Calculated properties

Crystal & Space group & Method & Remark & Result & observed \\
\hline
CoRhPd$_{2}$Sn$_{4}$ & #6 & r2SCAN & - & maximum on-site magnetic moment 1.42 μ_B; saturation magnetic polarisation J$_{s}$ 0.00 T; magnitude of the spin polarisation of the Fermi-level density of states 0.0 %; ferromagnetic stabilization energy relative to the lowest competing magnetic order -3 meV per magnetic atom & - \\
Cu$_{3}$Mn$_{3}$O$_{8}$ & #44 & r²SCAN+U & - & maximum on-site magnetic moment 3.88 μ_B; saturation magnetic polarisation J$_{s}$ 0.64 T; magnitude of the spin polarisation of the Fermi-level density of states 100 %; ferromagnetic stabilization energy relative to the lowest competing magnetic order 36 meV per magnetic atom & - \\
CsCuCl$_{3}$ (cesium trichlorocuprate(II)) & #2 & r²SCAN+rVV10 & the magnetic order is undecided & maximum on-site magnetic moment 0.57 μ_B; saturation magnetic polarisation J$_{s}$ 0.02 T; ferromagnetic stabilization energy relative to the lowest competing magnetic order -0.3 meV per magnetic atom & CsCuCl3 (hexagonal, P6122): ordered moment 0.58 μB (for Cu, 4.2 K) \\
B2 CoGa & #221 & PBE & - & maximum on-site magnetic moment 0.41 μ_B; saturation magnetic polarisation J$_{s}$ 0.00 T; magnitude of the spin polarisation of the Fermi-level density of states 0.0 %; ferromagnetic stabilization energy relative to the lowest competing magnetic order -6 meV per magnetic atom & - \\
ZnRu$_{2}$O$_{6}$ & #136 & r2SCAN & - & maximum on-site magnetic moment 1.25 μ_B; saturation magnetic polarisation J$_{s}$ 0.00 T; ferromagnetic stabilization energy relative to the lowest competing magnetic order -167.1 meV per magnetic atom & - \\
KNi$_{2}$F$_{7}$ & #74 & r²SCAN+U & - & maximum on-site magnetic moment 1.65 μ_B; saturation magnetic polarisation J$_{s}$ 0.17 T; ferromagnetic stabilization energy relative to the lowest competing magnetic order 9 meV per magnetic atom & - \\
WMoO$_{4}$ & #65 & r²SCAN+U & - & maximum on-site magnetic moment 1.74 μ_B; saturation magnetic polarisation J$_{s}$ 0.66 T; ferromagnetic stabilization energy relative to the lowest competing magnetic order 7 meV per magnetic atom & - \\
EuSeO$_{3}$ & #2 & HSE06 & - & maximum on-site magnetic moment 6.78 μ_B; saturation magnetic polarisation J$_{s}$ 0.89 T; ferromagnetic stabilization energy relative to the lowest competing magnetic order 0.0 meV per magnetic atom & - \\
CsCrF$_{3}$ & #152 & r2SCAN & - & maximum on-site magnetic moment 3.06 μ_B; saturation magnetic polarisation J$_{s}$ 0.56 T; ferromagnetic stabilization energy relative to the lowest competing magnetic order 19 meV per magnetic atom & - \\
GdHSe$_{2}$ & #36 & r²SCAN+rVV10 & - & maximum on-site magnetic moment 6.98 μ_B; saturation magnetic polarisation J$_{s}$ 0.00 T; ferromagnetic stabilization energy relative to the lowest competing magnetic order -4 meV per magnetic atom & - \\
GdY$_{2}$AuO$_{4}$ & #123 & PBE & - & maximum on-site magnetic moment 6.83 μ_B; saturation magnetic polarisation J$_{s}$ 0.58 T; magnitude of the spin polarisation of the Fermi-level density of states 44 %; ferromagnetic stabilization energy relative to the lowest competing magnetic order 0.0 meV per magnetic atom & - \\
Co$_{2}$ZrIn & #225 & r2SCAN & - & maximum on-site magnetic moment 1.46 μ_B; saturation magnetic polarisation J$_{s}$ 0.00 T; magnitude of the spin polarisation of the Fermi-level density of states 0.0 %; ferromagnetic stabilization energy relative to the lowest competing magnetic order -115 meV per magnetic atom & - \\
CuTa3Se6 & P-62m & r2SCAN & - & maximum on-site magnetic moment 0.17 μ_B; saturation magnetic polarisation J$_{s}$ 0.00 T; magnitude of the spin polarisation of the Fermi-level density of states 0.0 %; ferromagnetic stabilization energy relative to the lowest competing magnetic order -3 meV per magnetic atom & - \\
BaCu$_{2}$Pd$_{4}$O$_{8}$ & #65 & r2SCAN & - & maximum on-site magnetic moment 0.47 μ_B; saturation magnetic polarisation J$_{s}$ 0.00 T; magnitude of the spin polarisation of the Fermi-level density of states 0.0 %; ferromagnetic stabilization energy relative to the lowest competing magnetic order -19 meV per magnetic atom & - \\
NaCrS$_{2}$ (sodium chromium disulfide) & #160 & r2SCAN & the magnetic order is undecided & maximum on-site magnetic moment 2.81 μ_B; saturation magnetic polarisation J$_{s}$ 0.48 T; ferromagnetic stabilization energy relative to the lowest competing magnetic order -0.2 meV per magnetic atom & NaCrS2 (R-3m): ordered moment 2.48 μB (for Cr, powder neutron diffraction) \\
GdO(OH) (gadolinium oxyhydroxide) & #186 & r²SCAN+rVV10 & - & maximum on-site magnetic moment 6.86 μ_B; saturation magnetic polarisation J$_{s}$ 0.00 T; ferromagnetic stabilization energy relative to the lowest competing magnetic order -1.4 meV per magnetic atom & - \\
NaLiGd$_{2}$O$_{4}$ & #13 & r2SCAN & - & maximum on-site magnetic moment 6.85 μ_B; saturation magnetic polarisation J$_{s}$ 0.00 T; ferromagnetic stabilization energy relative to the lowest competing magnetic order -6 meV per magnetic atom & - \\
Pb$_{2}$CuO$_{2}$Cl$_{2}$ & #139 & r²SCAN+rVV10 & - & maximum on-site magnetic moment 0.53 μ_B; saturation magnetic polarisation J$_{s}$ 0.00 T; ferromagnetic stabilization energy relative to the lowest competing magnetic order -105 meV per magnetic atom & - \\
Ba$_{2}$Mn$_{2}$Bi$_{2}$O & #194 & r2SCAN & - & maximum on-site magnetic moment 3.69 μ_B; saturation magnetic polarisation J$_{s}$ 0.00 T; ferromagnetic stabilization energy relative to the lowest competing magnetic order -88 meV per magnetic atom & - \\
BiCrO$_{3}$ (bismuth chromite) & #122 & r²SCAN+U & - & maximum on-site magnetic moment 2.05 μ_B; saturation magnetic polarisation J$_{s}$ 0.42 T; magnitude of the spin polarisation of the Fermi-level density of states 83 %; ferromagnetic stabilization energy relative to the lowest competing magnetic order 76 meV per magnetic atom & BiCrO3 (C2/c): saturation moment per atom 0.01 μB (in a saturating field, approximate weak net moment of antiferromagnet, below 120 K); BiCrO3 (monoclinic distorted perovskite, C2/c): ordered moment 2.55 μB (powder, for Cr, neutron diffraction) \\
Fe11O16 & C2 & r²SCAN+U & - & maximum on-site magnetic moment 3.97 μ_B & - \\
LiCr3O8 & C2/m & r2SCAN & - & maximum on-site magnetic moment 2.25 μ_B; saturation magnetic polarisation J$_{s}$ 0.00 T; ferromagnetic stabilization energy relative to the lowest competing magnetic order -7 meV per magnetic atom & - \\
MoSiO$_{4}$ & #12 & r2SCAN & - & maximum on-site magnetic moment 1.06 μ_B; saturation magnetic polarisation J$_{s}$ 0.00 T & - \\
Fe6Ge5 & C2/m & r2SCAN & - & maximum on-site magnetic moment 2.51 μ_B; saturation magnetic polarisation J$_{s}$ 1.02 T; magnitude of the spin polarisation of the Fermi-level density of states 28 %; ferromagnetic stabilization energy relative to the lowest competing magnetic order 21 meV per magnetic atom & - \\
Fe$_{2}$O$_{3}$ (iron(III) oxide) & #74 & HSE06 & - & maximum on-site magnetic moment 4.01 μ_B; saturation magnetic polarisation J$_{s}$ 0.53 T; ferromagnetic stabilization energy relative to the lowest competing magnetic order -269 meV per magnetic atom & Fe2O3 (hematite, R-3c): ordered moment 4.9 μB (for Fe, bulk); Fe2O3 (γ (maghemite)): saturation magnetisation 0.52 T (saturation) \\
Mn$_{2}$Be$_{3}$Ge$_{3}$ & #193 & r2SCAN & - & maximum on-site magnetic moment 3.19 μ_B; saturation magnetic polarisation J$_{s}$ 0.00 T; magnitude of the spin polarisation of the Fermi-level density of states 0.0 %; ferromagnetic stabilization energy relative to the lowest competing magnetic order -111.5 meV per magnetic atom & - \\
post-spinel NaV$_{2}$O$_{4}$ & - & r²SCANh & - & maximum on-site magnetic moment 1.44 μ_B; saturation magnetic polarisation J$_{s}$ 0.00 T & - \\
EuBe$_{2}$As$_{2}$ & #164 & r2SCAN & - & maximum on-site magnetic moment 6.80 μ_B; saturation magnetic polarisation J$_{s}$ 0.89 T; magnitude of the spin polarisation of the Fermi-level density of states 100 %; ferromagnetic stabilization energy relative to the lowest competing magnetic order 6 meV per magnetic atom & - \\
LaMnSiH & #129 & r2SCAN & - & maximum on-site magnetic moment 3.64 μ_B; saturation magnetic polarisation J$_{s}$ 0.00 T; magnitude of the spin polarisation of the Fermi-level density of states 0.0 %; ferromagnetic stabilization energy relative to the lowest competing magnetic order -277 meV per magnetic atom & - \\
CrWCl$_{6}$ & #10 & r²SCAN+U+rVV10 & - & maximum on-site magnetic moment 2.78 μ_B; saturation magnetic polarisation J$_{s}$ 0.00 T; ferromagnetic stabilization energy relative to the lowest competing magnetic order -8 meV per magnetic atom & - \\
CuFeO(PO$_{4}$) & #15 & r²SCANh & - & maximum on-site magnetic moment 4.02 μ_B; saturation magnetic polarisation J$_{s}$ 0.00 T; ferromagnetic stabilization energy relative to the lowest competing magnetic order -57 meV per magnetic atom & - \\
Gd2Zn2O2S3 & I-4m2 & PBE & - & maximum on-site magnetic moment 6.77 μ_B; saturation magnetic polarisation J$_{s}$ 0.00 T; ferromagnetic stabilization energy relative to the lowest competing magnetic order -7 meV per magnetic atom & - \\